Computed values

| crystal | space group | system | theory | mean atomic volume [Å3/atom] | experiment |
|---|---|---|---|---|---|
| antifluorite magnesium stannide | - | - | GGA-PBEsol | 25.7 | volume = 25.80 Å³/atom (diffraction) |
| Ga5In5NiLa2 | I-4m2, tetragonal | - | GGA-PBE | 23.8 | - |
| TiZrHf2N4 | P2/m, monoclinic | - | PET-OMAD-S (machine-learned potential) | 11.0 | - |
| Ge3Si5 | P3m1, trigonal | (0001)-plane biaxial strain: -1% | GGA-PBE | 21.3 | - |
| cadmium germanium arsenide | Amm2, orthorhombic | (001)-plane biaxial strain: -2% | GGA-PBE | 26.4 | - |
| In2SeS | P-6m2 | - | DFT-LDA | 26.3 | - |
| Ti2TaBa3O9 | P4/mmm, tetragonal | +3% strain applied along the [110] axis | GGA-PBE | 13.8 | - |
| NbSi3C2Ge2 | P3m1 | at 4 GPa | PET-OMat-S (machine-learned potential) | 14.3 | - |